DFT results

At the bond-order (force field) level, CdZn4Te5 (space group I-4m2) (at 6 GPa) shows a volume of 26 Å³/atom. According to PBEsol, Cr₂Te₃ (space group R3̄) (under uniaxial strain of +2.4% in the [0001] direction) has a volume of 23 Å³/atom. In experiments on unstrained Cr2Te3 (P-31c), the volume is 24.27 Å³/atom (diffraction). At the PBEsol level, CaGeSi (space group R3m) shows a volume of 23 Å³/atom. According to rVV10, NaSbSTe (space group Pmm2) has a volume of 28 Å³/atom. At the PET-OMAD-S (machine-learned potential) level, VMo₃C₂ (space group Pc) (-1% biaxial strain parallel to (001)) shows a volume of 12 Å³/atom. According to PBE+D3(BJ), Hg3S2Te (space group C2) (C2 order with 27% unlike pairs) has a volume of 26 Å³/atom. At the PBEsol level, 3C-SiC (space group F-43m) (-1.2% uniaxial strain along [001]) shows a volume of 10 Å³/atom. Experimentally, unstrained SiC (F-43m) has a volume of 10.35 Å³/atom (diffraction). At the PBEsol level, NbNiAl₂ (space group I4/mmm) shows a volume of 14 Å³/atom.